First-principles data

Calculations on Al$_3$NiRh (P3m1, trigonal) with PET-OMat-S (machine-learned potential) (remark: without LO-TO splitting) yield a top optical phonon of 360 cm⁻¹.
Calculations on TaMn$_4$Au (F-43m, cubic) with HSE06 (remark: doubtful; without LO-TO splitting) yield a top optical phonon of 397 cm⁻¹.
With PBEsol, we obtain for wurtzite InAs (P6$_3$mc, hexagonal) (remark: without LO-TO splitting) a top optical phonon of 211 cm⁻¹. In the lab, InAs (P63mc) shows a highest zone-centre phonon of 217.2 cm⁻¹ (nanostructure, 78 K, Raman scattering).
Calculations on Cd$_2$NiC$_{10}$N$_4$O$_8$H$_{14}$Cl$_4$ (P-1, triclinic) with PET-OMat-S (machine-learned potential) (remark: without LO-TO splitting) yield a top optical phonon of 3382 cm⁻¹.
Calculations on W$_2$MoSi$_5$C$_8$ (R3m, rhombohedral) with PET-OMAD-S (machine-learned potential) (remark: without LO-TO splitting) yield a top optical phonon of 829 cm⁻¹.
Calculations on YAgO$_2$ (R-3m, rhombohedral) with SevenNet-l3i5 (machine-learned potential) (remark: without LO-TO splitting) yield a top optical phonon of 569 cm⁻¹.
With PET-MAD-S 1.6 (machine-learned potential), we obtain for MgZn$_3$Se$_2$Te$_2$ (Cmm2, orthorhombic) (remark: without LO-TO splitting) a top optical phonon of 287 cm⁻¹.
With r2SCAN, we obtain for Cd$_3$ZnS$_2$Te$_2$ (P3m1, trigonal) (remark: without LO-TO splitting) a top optical phonon of 308 cm⁻¹.
With PET-OMat-S (machine-learned potential), we obtain for ordered CGe$_{0.25}$Si$_{1.75}$ (P3m1, trigonal) (remark: without LO-TO splitting) a top optical phonon of 893 cm⁻¹.
With PET-OMAD-S (machine-learned potential), we obtain for InAs4Al2N7 (R3m) (remark: without LO-TO splitting) a top optical phonon of 774 cm⁻¹.
With r2SCAN, we obtain for RbZnCoH$_6$ (P312, trigonal) (remark: without LO-TO splitting) a top optical phonon of 1877 cm⁻¹.
With PET-OMAD-S (machine-learned potential), we obtain for RbAlPH (P6$_3$mc, hexagonal) (remark: without LO-TO splitting) a top optical phonon of 1649 cm⁻¹.
With HSE06, we obtain for Al$_3$CoNi (P3m1, trigonal) (remark: without LO-TO splitting) a top optical phonon of 379 cm⁻¹.
With PBEsol, we obtain for NbRu$_2$Co (Pmm2, orthorhombic) (remark: without LO-TO splitting) a top optical phonon of 231 cm⁻¹.
With PBEsol, we obtain for Fe$_5$Ni$_6$Al (Immm, orthorhombic) (remark: without LO-TO splitting) a top optical phonon of 347 cm⁻¹.
Calculations on C$_{10}$H$_8$ClN$_3$ (P-1, triclinic) with SevenNet-l3i5+D3(BJ) (machine-learned potential) (remark: without LO-TO splitting) yield a top optical phonon of 3134 cm⁻¹.
With SevenNet-0 (machine-learned potential), we obtain for Ba$_3$Tl$_2$O$_6$ (I4/mmm, tetragonal) (remark: without LO-TO splitting) a top optical phonon of 454 cm⁻¹.
Calculations on Zn2Hg2SeTe3 (P3m1) with Stillinger-Weber (force field) (remark: without LO-TO splitting) yield a top optical phonon of 272 cm⁻¹.
Calculations on ZnPbTe$_2$ (P4/mmm, tetragonal) with SG4 (remark: without LO-TO splitting) yield a top optical phonon of 126 cm⁻¹.
With MACE-MPA-0 (machine-learned potential), we obtain for Nb$_4$Ge$_2$BC (P312, trigonal) (remark: without LO-TO splitting) a top optical phonon of 626 cm⁻¹.
With MACE-MPA-0 (machine-learned potential), we obtain for Nb$_2$Co$_3$Al (Cmmm, orthorhombic) (remark: without LO-TO splitting) a top optical phonon of 374 cm⁻¹.
Calculations on Ta$_6$PdAu (P4/mmm, tetragonal) with EAM (force field) (remark: without LO-TO splitting) yield a top optical phonon of 152 cm⁻¹.
Calculations on CuAl (Pm-3m, cubic) with r2SCAN (remark: without LO-TO splitting) yield a top optical phonon of 265 cm⁻¹.
Calculations on a two-dimensional (2D) nanosheet of ScSbSe$_3$ (+0.8% biaxial strain in its plane) with r2SCAN (remark: without LO-TO splitting) yield a top optical phonon of 274 cm⁻¹.
Calculations on Cd5Li4 (I4/mmm) with PET-OMat-S (machine-learned potential) (remark: without LO-TO splitting) yield a top optical phonon of 306 cm⁻¹.
With MACE-MPA-0 (machine-learned potential), we obtain for Pb4CdS4Te (I4/m) (remark: without LO-TO splitting) a top optical phonon of 210 cm⁻¹.
Calculations on C$_4$H$_3$BrN$_2$ (P2$_1$/c, monoclinic) with rVV10 (remark: without LO-TO splitting) yield a top optical phonon of 3085 cm⁻¹.
Calculations on LuAu2 (P6/mmm) (+2.4% uniaxial strain along [0001]) with r2SCAN (remark: without LO-TO splitting) yield a top optical phonon of 156 cm⁻¹.
With MACE-MPA-0 (machine-learned potential), we obtain for Y$_3$FeIn$_5$ (P-62m, hexagonal) (remark: not the ground state; without LO-TO splitting) a top optical phonon of 167 cm⁻¹.
With rev-vdW-DF2, we obtain for InSeBr (P21/m) (remark: without LO-TO splitting) a top optical phonon of 213 cm⁻¹.
With SevenNet-0 (machine-learned potential), we obtain for Al$_5$As$_3$Se$_3$ (Pmm2, orthorhombic) (remark: without LO-TO splitting) a top optical phonon of 389 cm⁻¹.
With PBEsol, we obtain for Mo3GaC2 (P63/mmc) (remark: without LO-TO splitting) a top optical phonon of 663 cm⁻¹.